DFT results

## orthorhombic Mg2Fe2SnSb in Pnma
DFT-PBE results
volume: 19.0 Å³ per atom

## rhombohedral Zn4S2SeTe in R3m
mBJ results
calculated band gap: 1.58 eV

## ScIn2GaN4 in Cmmm, +2.4% biaxial strain in the (001) plane
CHGNet 0.3.0+D3(BJ) (machine-learned potential) results
energy relative to the unstrained cell: 5.859 meV/atom
mean in-plane stress, positive in tension: 3.268 GPa

## rhombohedral SnP3 in R-3m
DFT (r2SCAN) results
formation energy: -0.02 eV per atom

## cubic BaZrO3, optimized from Pm-3m input geometry
DFT-PBEsol results
volume: 14.7 Å³ per atom
observed: volume 14.73 Å³/atom (diffraction)

## cubic Pb2HfTiO6 in Fm-3m
DFT (r2SCAN) results
volume: 13.1 Å³ per atom

## monoclinic Ge6SSe2Te3 in C2/m, P = 3 GPa
DFT-PBEsol results
remark: doubtful: the gap is so narrow that the bands may be crossed or inverted
calculated band gap: 0.03 eV

## monoclinic Hf2ZrNiSi4 in Pm, under uniaxial strain of -1% in the [010] direction
DFT (r2SCAN) results
volume: 16.3 Å³ per atom